Calculated properties

Formula & Space group & System & lab value & Functional & Remark & Result \\
\hline
trigonal In₃Ga₂AlN₆ & #156 & V_In⁰ (site 1 of 3), 36-atom cell & - & DFT-PBE & - & mean outward NN displacement Δr around the defect 0.094 Å; largest atomic shift in the host crystal 0.183 Å \\
orthorhombic Cs₂LiSbBr₆ & #38 & - & - & DFT-PBE & - & E_form -1.36 eV atom⁻¹ \\
monoclinic NaSbO₂ (sodium metaantimonite) & #15 & (001) slab, 8.7 Å film & - & vdW-DF-cx & doubtful: it includes the strain energy of another functional's geometry & surface energy per unit area 0.59 J m⁻² \\
Si4Ge3Sn & P3m1 & B substituting for Si (next to 4 Si), 1 in 16 & - & DFT-PBE & - & substitutional energy 0.92 eV \\
InGa2Al2PAs4 & Cm & - & - & PET-OMAD-S (machine-learned potential) & - & E_form -0.34 eV atom⁻¹ \\
monoclinic HfZrSe₄ & #11 & P_Se (next to 2 Hf and 1 Zr), 6.25% P & - & PBE+D3(BJ) & - & lattice constant a 8.863 Å; lattice parameter b 3.710 Å; c-axis lattice parameter 8.727 Å; average bond length at the dopant site (3 nearest neighbors) 2.538 Å; volume change per atom -1.841 % \\
hexagonal close-packed iridium & - & - & - & DFT-PBEsol & - & N(E) within ~0.4 eV of E_F 1.146 states/eV per atom \\
hexagonal Na₂Sr₂CS & #174 & As_S (site 2 of 3), 1 in 6 & - & RPBE+D3 & doubtful & net spin magnetic moment per cell 1 μ_B \\
cubic Rb₄MoS₄ & #215 & - & - & DFT-HSE06 & doubtful & calculated largest energy gap near the Fermi level 1.524 eV \\
trigonal MoSSe & #164 & 2D sheet, 5 layers & - & MS2 & doubtful & E_vac − E_VBM 5.51 eV \\
sphalerite zinc monoselenide(110) & - & 17.9 Å film & ionisation energy 6.82 eV ((110) face) & HSEsol & - & E_vac − E_VBM 6.36 eV \\
tetragonal K₂BrI(110) & #123 & 5.9 Å film & - & DFT-PBE & - & electron affinity 1.91 eV \\
hexagonal TiMoTe₄ & #187 & Oᵢ⁰, 24-atom cell & - & rev-vdW-DF2 & - & largest atomic shift in the host crystal 0.493 Å \\
orthorhombic Hg₃Se₂Te(010) & #44 & 20.4 Å film & - & Stillinger-Weber (force field) & - & surface energy per unit area 0.51 J m⁻² \\
triclinic Cd₄Zn₄STe₇ & #1 & V_Cd⁰ (site 3 of 4), 32-atom cell, from the pure elements & - & DFT-r2SCAN & doubtful: it includes the strain energy of another functional's geometry & formation energy E_f 2.73 eV \\
hexagonal AgRu(112̄0) & #187 & 6.7 Å film & - & RPBE & doubtful: it includes the strain energy of another functional's geometry & surface energy per unit area 1.01 J m⁻² \\
rhombohedral CdHg₄S₅(112̄0) & #160 & 6.2 Å film & - & DFT-PBEsol & - & mean nearest-neighbor separation 2.479 Å; extent of the slab's atomic coordinates along the surface normal 4.468 Å; minimum interatomic distance 2.448 Å \\
monoclinic NiFe & #5 & - & NiFe (alloy, Fm-3m): ordered moment 2.6 μB (for Fe, neutron diffuse scattering) & DFT-PBEsol & - & N(E) within ~0.4 eV of E_F 1.018 states/eV per atom; spin polarisation of the electronic states near the Fermi level -41.26 %; highest spin magnetic moment among all atomic sites 2.572 μ_B \\
TiSi2-type titanium digermanide(001) & - & 8.7 Å film & - & DFT (LDA) & - & vacuum work function 4.37 eV \\
orthorhombic BN (boron nitride) & #42 & 2D sheet, 3 layers & - & non-SCC DFTB+LJ (tight binding) & - & hole effective mass (harmonic mean over directions) 0.655 m_0 \\
orthorhombic CdB₄Sn & #47 & Al_Cd, 1 in 4 & - & r²SCAN+rVV10 & - & N(E) within ~0.4 eV of E_F 0.254 states/eV per atom \\
B₂S₂Te & - & V_S⁰ in a sheet, 35-atom cell & - & DFT-PBE & doubtful & vacuum work function 3.89 eV \\
cubic Cr₃Si (trichromium silicide) & #225 & (110) slab, 4.0 Å film & - & DFT-r2SCAN & doubtful & N(E) within ~0.2 eV of E_F 0.669 states/eV per atom; spin polarisation of the electronic states near the Fermi level -6.74 %; highest spin magnetic moment among all atomic sites 2.755 μ_B \\
tetragonal Sr₂HfSnO₆ & #87 & - & - & DFT-HSE06 & - & calculated band gap E_g 5.92 eV \\
trigonal Mg₂ZnS₃(112̄0) & #164 & 5.4 Å film & - & HSE06@PBE & doubtful: the step to a band edge, which was taken from another method's bands, may not hold here & calculated band gap E_g 1.31 eV \\
tetragonal LaNiBN(100) & #129 & 3.7 Å film & - & DFT (LDA) & - & N(E) within ~0.2 eV of E_F 0.548 states/eV per atom \\
rhombohedral PbHgTe₂ & #160 & 2D sheet, 1 layer & - & PW91 & doubtful & E_vac − E_VBM 5.25 eV \\
trigonal Cd₂ZnS₃ & #156 & Al_Zn, 1 in 4 & - & rev-vdW-DF2 & doubtful: it includes the strain energy of another functional's geometry & substitutional energy 0.21 eV \\
CuAl2-type Zr₂Ni & - & V_Ni⁰, 24-atom cell, Ni-rich & - & DFT-r2SCAN & doubtful: it includes the strain energy of another functional's geometry & formation energy E_f 1.97 eV \\
tetragonal WRe₂O₉ & #123 & N_O (site 1 of 4), 11.1% N & - & RPBE & doubtful & N(E) within ~0.4 eV of E_F 0.170 states/eV per atom \\
monoclinic Li₃InCo₂O₆ & #12 & - & - & PBE+U & - & hole effective mass (harmonic mean over directions) 1.726 m_0; max. Γ phonon freq. (computed cell) 563.8 cm^-1; LiCoO₂–LiInO₂ mixing energy (R3̄m endmembers as reference) 50.47 meV/atom \\
hexagonal In₂SeS & #187 & - & - & HSE06@PBE & - & calculated band gap E_g 1.20 eV \\